First-principles data

Q: What does r2SCAN+rVV10 give for monoclinic BaSSe<sub>2</sub> in P2<sub>1</sub>, No. 4?
A: The atomic volume is 26.8 Å^3/atom.

Task: estimate the r2SCAN+rVV10 result for monoclinic Ge<sub>2</sub>Se<sub>5</sub>Tl<sub>2</sub> in C2/c, No. 15.
Answer: atomic volume 28.9 Å^3/atom
As measured, it has a volume of 29.15 Å³/atom (diffraction).

Q: What does G0W0 with spin-orbit coupling give for SiSe in Cmc21?
A: The calculated E<sub>g</sub> is 1.37 eV.

Q: What does G0W0@HSE06 give for cobalt blue (CoAl<sub>2</sub>O<sub>4</sub>)?
A: The G0W0/HSE06 lowest spin-allowed direct bandgap is 6.49 eV, the exchange splitting of the conduction band minimum from G0W0 on top of HSE06 is 0.00 eV, the G0W0 quasiparticle band gap with an HSE06 starting point is 6.14 eV and the energy separation between spin-up and spin-down valence band maxima from one-shot GW on HSE06 is 0.00 eV.
Experiment gives CoAl2O4 (Fd-3m) a band gap of 3.9 eV (powder, nanostructure, diffuse reflectance).

Task: estimate the DFT-r2SCAN result for scheelite zirconium orthogermanate.
Answer: atomic volume 10.5 Å^3/atom
In the lab, ZrGeO4 (I41/a) shows a volume of 10.41 Å³/atom (diffraction).

Task: estimate the AFQMC on cohesion (with the RPA's size correction) result for zinc-blende cadmium monosulfide.
Answer: atomisation energy per atom calculated with AFQMC 2.871 eV per atom and correlation share of E<sub>coh</sub> 39 %
Experimentally, CdS (P63mc) has a cohesive energy of 131.6 kcal/mol, or 2.853 eV per atom.

Task: estimate the DFT-r2SCAN result for tetragonal MgNiTi in P4/nmm, No. 129.
Answer: K<sub>0</sub> 80 GPa

Q: What does r2SCAN+rVV10 give for monoclinic AcBi<sub>3</sub>S<sub>6</sub> in P2<sub>1</sub>/m, No. 11?
A: The shear modulus μ is 21 GPa and the elastic modulus (E) is 54 GPa.